First-principles data

crystal & symmetry & case & method & remark & result & measured \\
\hline
ZrS & No. 109 & hafnium dopant on a zirconium site (HfZr), substituted fraction x = 1/18 & evGW0@r2SCAN & - & theoretical largest eigenvalue gap in the neighborhood of the Fermi level 0.226 eV; theoretical energy of the lowest unoccupied state relative to the highest occupied state 0.226 eV & undoped ZrS (NaCl type, Fm-3m): band gap 0 eV (a metal, no gap) \\
CaC$_2$-III & - & - & GAM & - & theoretical largest eigenvalue gap in the neighborhood of the Fermi level 2.251 eV; theoretical energy of the lowest unoccupied state relative to the highest occupied state 2.251 eV & - \\
AgCNS & No. 58 & cadmium dopant on a silver site (CdAg), substituted fraction x = 1/8 & DD-r2SCANH & - & theoretical largest eigenvalue gap in the neighborhood of the Fermi level 1.848 eV; theoretical energy of the lowest unoccupied state relative to the highest occupied state 1.817 eV; total magnetic moment per cell 1 μB; maximum spin magnetic moment on a single atom 0.248 μB & AgCNS (C2/c): band gap 3.4 eV (powder, nanostructure, diffuse reflectance) \\
Cs2SbOF5 & I4mm & Rb substituting for Cs, 1 in 8 & B1WC & - & theoretical largest eigenvalue gap in the neighborhood of the Fermi level 4.951 eV; theoretical energy of the lowest unoccupied state relative to the highest occupied state 4.951 eV & - \\
SrTa$_4$O$_{11}$ & No. 182 & selenium dopant on an oxygen site (SeO) (site 2 of 3), substituted fraction x = 1/22 & r²SCAN & - & theoretical largest eigenvalue gap in the neighborhood of the Fermi level 2.545 eV; theoretical energy of the lowest unoccupied state relative to the highest occupied state 2.545 eV & - \\
WMoS$_3$Se & - & neutral sulfur-on-tungsten antisite (SW) in a sheet, cell size N$_{atoms}$ = 36 & HSE & doubtful & theoretical largest eigenvalue gap in the neighborhood of the Fermi level 0.803 eV; theoretical energy of the lowest unoccupied state relative to the highest occupied state 0.803 eV & - \\
SrBi$_2$O$_4$ & No. 166 & - & GW (G0W0@r2SCAN) & - & theoretical largest eigenvalue gap in the neighborhood of the Fermi level 3.294 eV; theoretical energy of the lowest unoccupied state relative to the highest occupied state 3.294 eV & - \\
K$_7$NbAs$_4$ & No. 31 & neutral potassium vacancy (VK) (11-fold site), cell size N$_{atoms}$ = 24 & DD-RSH-CAM & doubtful: the k-mesh, or the interpolation on it, may be too coarse & theoretical largest eigenvalue gap in the neighborhood of the Fermi level 1.377 eV & undoped K7NbAs4 (Pmn21): band gap 1.8 eV \\
Mg2Cd3HgS6 & Cm & neutral S vacancy (next to 2 Cd, 1 Hg and 1 Mg), 36-atom cell & N12 & - & theoretical largest eigenvalue gap in the neighborhood of the Fermi level 1.893 eV; theoretical energy of the lowest unoccupied state relative to the highest occupied state 1.893 eV & - \\
YMg$_7$C$_8$N$_{16}$ & No. 12 & middle dopant pair & HISS & doubtful & theoretical largest eigenvalue gap in the neighborhood of the Fermi level 2.574 eV & - \\
NbVO5 & Pnma & S substituting for O (site 4 of 4), 1 in 20 & evGW0@r2SCAN & - & theoretical largest eigenvalue gap in the neighborhood of the Fermi level 3.291 eV; theoretical energy of the lowest unoccupied state relative to the highest occupied state 3.291 eV & - \\
Ag$_2$Ga$_2$Se$_3$Te & No. 5 & antimony dopant on a selenium site (SbSe) (site 1 of 2), substituted fraction x = 1/12 & DD-RSH-CAM & - & theoretical largest eigenvalue gap in the neighborhood of the Fermi level 0.366 eV; theoretical energy of the lowest unoccupied state relative to the highest occupied state 0.000 eV & - \\
stannite Ag$_2$ZnSnS$_4$ & - & lead dopant on a tin site (PbSn), substituted fraction x = 1/4 & HSE & - & theoretical largest eigenvalue gap in the neighborhood of the Fermi level 0.955 eV; theoretical energy of the lowest unoccupied state relative to the highest occupied state 0.955 eV & - \\
hexagonal InGaO$_3$ & No. 194 & beryllium dopant on a gallium site (BeGa), substituted fraction x = 1/6 & HSE & doubtful & theoretical largest eigenvalue gap in the neighborhood of the Fermi level 2.147 eV; total magnetic moment per cell 1 μB & undoped InGaO3 (β-Ga2O3 type, C2/m): band gap 3.3 eV (approximate) \\
B3 BeTe & - & chlorine dopant on a tellurium site (ClTe), substituted fraction x = 1/27 & r²SCAN & - & theoretical largest eigenvalue gap in the neighborhood of the Fermi level 2.185 eV; theoretical energy of the lowest unoccupied state relative to the highest occupied state 0.000 eV & undoped BeTe (F-43m): band gap 2.8 eV \\
CaMg6VO8 & P4/mmm & neutral Mg vacancy (site 3 of 3), 32-atom cell & HSE & - & theoretical largest eigenvalue gap in the neighborhood of the Fermi level 2.943 eV; theoretical energy of the lowest unoccupied state relative to the highest occupied state 2.943 eV; total magnetic moment per cell 4 μB; maximum spin magnetic moment on a single atom 1.623 μB & - \\